At the HSE level, Mn4FePtNi4 [P4mm, no. 99] shows a computed electronic band gap of 0.0 eV. At the HISS level, TiVO4(010) surface [P21/m, no. 11] (t_film = 5.5 Å) shows a computed electronic band gap of 3.2 eV. According to r²SCAN, a (100) thin film of BaZn2Sb2 (approximately 13 Å thick, indexed in the ordered unit cell, with Hg on the outermost Zn sites) has a computed electronic band gap of 0.0 eV. At the LDA level, a sheet of Al2Se3 [P3m1] (3 layers) shows a computed electronic band gap of 0.0 eV. As measured, bulk Al2Se3 (α) has a band gap of 3.1 eV. According to HSE, RuPtNi2 [P4/mmm, no. 123] has a computed electronic band gap of 0.0 eV. At the HSE level, Hf5MoN6(10-10) surface [P-62m, no. 189] (t_film = 4.6 Å) shows a computed electronic band gap of 0.0 eV. At the HISS level, the (110) surface of HfNbMn2 [Fm-3m] (4.3 Å film) shows a computed electronic band gap of 0.0 eV. According to LAK, the (100) surface of In3PAs2 [Imm2] (8.5 Å film) has a computed electronic band gap of 1.5 eV. Experimentally, bulk In3PAs2 (alloy, F-43m) has a band gap of 0.7 eV (0 K, transmission edge and photoluminescence). According to vdW-DF3-opt2, Ba2ZnAsSb [P21/m, no. 11] has a computed electronic band gap of 0.4 eV. At the HSE12s level, CoAg2Cu3 [P-3m1, no. 164] shows a computed electronic band gap of 0.0 eV. At the HSE level, ordered Hf0.8Ti0.2N(100) surface [I4/m, no. 87] (t_film = 14.1 Å) shows a computed electronic band gap of 0.0 eV. According to HSE, a (100) thin film of YIr2P2 (film thickness ~8 Å, plane indexed on the ordered lattice) has a computed electronic band gap of 0.0 eV. At the HSEsol level, Pd4As(001) surface [P-421c, no. 114] (t_film = 8.5 Å) shows a computed electronic band gap of 0.0 eV. At the LDA level, ordered In0.5GaAl0.5O3(11-20) surface [R-3, no. 148] (t_film = 10.3 Å) shows a computed electronic band gap of 2.1 eV. According to HSE, Sr4Sn2Sb3P [Cm] has a computed electronic band gap of 0.3 eV. According to r²SCAN, ordered AlP0.6As0.4(010) surface [Cm, no. 8] (t_film = 7.8 Å) has a computed electronic band gap of 1.6 eV. At the r2SCAN+D3(BJ) level, MgSc4C2S(11-20) surface [P-6m2, no. 187] (t_film = 6.7 Å) shows a computed electronic band gap of 0.0 eV. At the SG4 level, ordered Sc2PSe0.25S0.75 [Fmm2, no. 42] shows a computed electronic band gap of 0.0 eV. At the GGA-PBEsol level, IrPtPd4Ge8 [P-1, no. 2] shows a computed electronic band gap of 0.0 eV. According to r2SCAN+SOC, the (11-20) surface of VTa2NbC4 [R3m] (7.7 Å film) has a computed electronic band gap of 0.0 eV. According to r²SCAN, Ag5Se4(001) surface [I4/m, no. 87] (t_film = 8.6 Å) has a computed electronic band gap of 0.0 eV. According to LDA, anatase-type ZrO2 has a computed electronic band gap of 3.7 eV. When ZrO2 (phase not stated) is measured, the band gap is 5.68 eV. According to optB88-vdW, Mg2GeSi2O8(001) surface [C2/m, no. 12] (t_film = 22.9 Å) has a computed electronic band gap of 2.5 eV. At the r²SCAN level, Ba3Sr5Mg [Imm2, no. 44] shows a computed electronic band gap of 0.0 eV.